compound & space group & case & expt. & method & average volume per atom [Å³/atom] \\
\hline
SnSi$_7$ & No. 38 & biaxially strained by +2% in the (001) plane & - & r2SCAN & 22.3 \\
Ge2STe & Pm & +0.8% biaxial strain in the (100) plane & - & PBE & 26.5 \\
Fe$_3$GaN & No. 221 & - & - & PBEsol & 10.4 \\
AgNa2N & P4/mmm & - & - & SevenNet-0 (machine-learned potential) & 23.4 \\
cubic gallium arsenide & - & - & volume 22.59 Å³/atom (diffraction) & PBEsol & 23.2 \\
Pb$_3$ZrTi$_2$O$_9$ & No. 99 & biaxially strained by -2% in the (001) plane & - & PBEsol & 13.2 \\
CdZnSeTe & No. 160 & biaxially strained by -3.6% in the (10-10) plane & - & PET-OMat-S (machine-learned potential) & 28.5 \\
TiNiSi$_4$ & No. 38 & - & - & r2SCAN & 13.2 \\
TiMo & Cmmm & at 12 GPa & - & LDA & 14.3 \\
Pb$_3$WO$_5$BrCl & No. 63 & biaxially strained by -3% in the (010) plane & - & r2SCAN & 18.8 \\
AuCs3Te & P6_3/mmc, hexagonal & external pressure of 1 GPa & - & PBEsol & 53.2 \\
Mg$_6$SnS$_4$Te$_3$ & No. 71 & - & - & PBEsol & 22.1 \\
GeSi$_3$ & No. 115 & - & - & r2SCAN & 20.7 \\
La$_2$Ni$_5$Cu$_5$ & No. 38 & biaxially strained by -1.5% in the (001) plane & - & PBE & 14.8 \\
SbTe$_4$ & No. 124 & biaxially strained by -1.5% in the (001) plane & - & PET-OMat-S (machine-learned potential) & 33.3 \\
SrMgSe$_2$ & No. 166 & biaxially strained by -1.5% in the (0001) plane & - & PET-MAD-S 1.6 (machine-learned potential) & 24.8 \\
TiRu2IrO8 & P2/m & -0.8% uniaxial strain along [100] & - & vdW-DF2 & 11.4 \\
LaAuCdCu & No. 216 & at a pressure of 4 GPa & - & SevenNet-l3i5 (machine-learned potential) & 21.1 \\
SnReTe$_4$ & No. 187 & - & - & rev-vdW-DF2 & 28.4 \\
Sn$_2$Ge$_2$SeTe$_3$ & No. 6 & - & - & r2SCAN+rVV10 & 29.2 \\
ScGaN$_2$ & No. 166 & - & - & PET-OMAD-S+D3(BJ) (machine-learned potential) & 10.1 \\
La$_2$ScIn$_9$ & No. 164 & biaxially strained by +3% in the (0001) plane & - & PBEsol & 25.7 \\
Mo & Fm-3m & - & Mo (Im-3m): volume 15.57 Å³/atom (diffraction) & PBE & 16.1 \\
KSb$_2$ & No. 12 & - & - & r2SCAN & 37.3 \\
Fe$_2$GaN & No. 4 & - & - & PBEsol & 10.4 \\
Ti$_3$SiO$_8$ & No. 12 & - & - & PET-OMat-S+D3(BJ) (machine-learned potential) & 9.8 \\
rutile ruthenium dioxide & - & at a pressure of 3 GPa & RuO2 (P42/mnm) at ambient pressure: volume 10.45 Å³/atom (diffraction) & WC & 10.3 \\
Al$_4$Te$_2$SeS & No. 156 & - & - & PBE+D3(BJ) & 26.6 \\
Li$_2$TaNbO$_6$ & No. 5 & - & - & MACE-MPA-0+D3(BJ) (machine-learned potential) & 12.0 \\
hafnium oxide & No. 137 & at a pressure of 7.5 GPa & HfO2 (P21/c) at ambient pressure: volume 11.53 Å³/atom (diffraction) & PBE & 10.8 \\
CdIn2Se4 & P-42m & - & - & LDA & 26.9 \\
Ca$_2$TiRuO$_6$ & No. 25 & - & - & LDA & 11.2 \\